1. ScTe4 (P4/mcc), (210) surface: r²SCAN+rVV10 WF 4.9 eV
2. tetragonal ordered RbLiHg0.5Cd0.5S2 (No. 115): DFT (r2SCAN) total magnetic moment per atom 0.0 μB per atom
3. orthorhombic Co2Pt (No. 62): DFT (r2SCAN) ρ 13.82 g/cm3, energy relative to competing phases 40 meV atom⁻¹, cohesive energy 5.10 eV per atom, N(EF) 0.74 per eV per atom
4. LiAg2Sb (Cmcm): DFT (r2SCAN) formation energy per atom -0.2 eV per atom
5. orthorhombic SnTe (No. 62): r²SCAN+rVV10 atomic volume 32 Å^3/atom; vs observed: SnTe (Fm-3m): volume 31.11 Å³/atom (diffraction)
6. In3O2 (P-3m1): DFT (PBEsol) total magnetic moment per atom 0.0 μB per atom
7. SrBe4ZrO7 (P63mc), temperature: 300: DFT (r2SCAN) lattice contribution to the thermal conductivity at 300 K, maximized over direction (Boltzmann equation, r2SCAN functional) 7.27 W/mK, isotope-pure κph at T = 300 K, averaged over directions (BTE, r2SCAN) 7.17 W/mK, relative weight of four-phonon processes in the scattering of heat-conducting phonons at 300 K (r2SCAN Boltzmann transport) 9.8 %, phonon mean free path at 50% cumulative lattice thermal conductivity at 300 K (BTE, r2SCAN) 54.5 nm, aa component of the lattice thermal conductivity tensor at 300 K (BTE with r2SCAN force constants) 6.96 W/mK, component of the lattice thermal conductivity tensor along b at 300 K (DFT-r2SCAN, BTE) 6.96 W/mK
8. tetragonal H4K2Ni (No. 139), temperature: 300: DFT (r2SCAN) lattice contribution to the thermal conductivity at 300 K, maximized over direction (Boltzmann equation, r2SCAN functional) 3.89 W/mK, isotope-pure κph at T = 300 K, averaged over directions (BTE, r2SCAN) 3.94 W/mK, relative weight of four-phonon processes in the scattering of heat-conducting phonons at 300 K (r2SCAN Boltzmann transport) 20.0 %, phonon mean free path at 50% cumulative lattice thermal conductivity at 300 K (BTE, r2SCAN) 15.0 nm, aa component of the lattice thermal conductivity tensor at 300 K (BTE with r2SCAN force constants) 3.86 W/mK, component of the lattice thermal conductivity tensor along b at 300 K (DFT-r2SCAN, BTE) 3.86 W/mK
9. orthorhombic Bi3Na2Sn (No. 31): r²SCAN+rVV10, from the optical spectrum plasma frequency of the conduction electrons 3.26 eV
10. cubic NP6Y8 (No. 225): DFT (r2SCAN) total magnetic moment per atom 0.1 μB per atom
11. rhombohedral Ba8Bi10O27 (No. 148): DFT (r2SCAN) modulus of rigidity 46 GPa, Young modulus 119 GPa
12. orthorhombic Ag2Hg(100) (No. 71): r²SCAN+rVV10 surface formation energy 1.0 J/m2
13. LaMg5Sb9Se9S11 (Cm), (010) surface: DFT (r2SCAN) surface formation energy 0.4 J/m2
14. Bi5Rh7Se11 (R3), temperature: 300: Boltzmann equation in PET-MAD, on a structure that the potential relaxed and DFT didn't orientationally averaged κph at T = 300 K from the BTE with MLIP force constants 5.40 W/mK, largest principal value of the lattice thermal conductivity tensor at 300 K (machine learning interatomic potential, phonon BTE) 5.52 W/mK, smallest principal value of the MLIP-based BTE lattice thermal conductivity tensor at 300 K 5.18 W/mK, highest-to-lowest directional ratio of lattice thermal conductivity κl at 300 K obtained by solving the BTE with a machine learning potential (MLP) 1.07, mean lattice contribution to the thermal conductivity at 300 K with all elements monoisotopic (Boltzmann equation, machine-learnt potential) 5.45 W/mK, MLIP-BTE average phonon linewidth normalized by frequency at 300 K 0.49 %
15. orthorhombic TiW3 (No. 71): DFT (r2SCAN) r.m.s. velocity on the Fermi surface 5.13 10⁵ m/s
16. rhombohedral BeS4Zn3 (No. 160): r²SCANh (remark: without LO-TO splitting) highest Γ-point phonon frequency 601 cm⁻¹
17. triclinic Al4O11Y4 (No. 1): DFT (r2SCAN) formation energy per atom -3.5 eV per atom
18. monoclinic CaCuO6Pt2 (No. 12): r²SCAN+U B0 185 GPa
19. rhombohedral ordered Mg0.8Hg0.2S (No. 160): hybrid DFT (HSE06) largest eigenvalue of the κl tensor at 300 K (HSE06 + BTE) 11.04 W/mK, fraction of bulk lattice thermal conductivity retained at a grain size of 50 nm at 300 K (HSE06) 63 %
20. hexagonal MoSeTe (No. 186): HSE06, on the structure from r²SCAN+rVV10 ε∞ (HSE06) 14.02
21. tetragonal Ag5CaCd (No. 119): phonons alone in r²SCAN, at 300 K r2SCAN electron mean free path at 300 K 18.9 nm
22. trigonal AlCOSc (No. 156): r²SCAN+rVV10 ρ 3.59 g/cm3, energy relative to competing phases 12 meV atom⁻¹, cohesive energy 6.58 eV per atom
23. CaHf3S6 (I41/amd), (110) surface: r²SCAN+rVV10 WF 3.5 eV
24. cubic BiNa3Se3 (No. 198), carriers: electrons: hybrid DFT (HSE06) minimum vertical separation between the two lowest conduction bands near the CBM (HSE06) 0.09 eV, smallest HSE06 direct gap between the first and second conduction bands near the band edge (up to 5 eV) 0.09 eV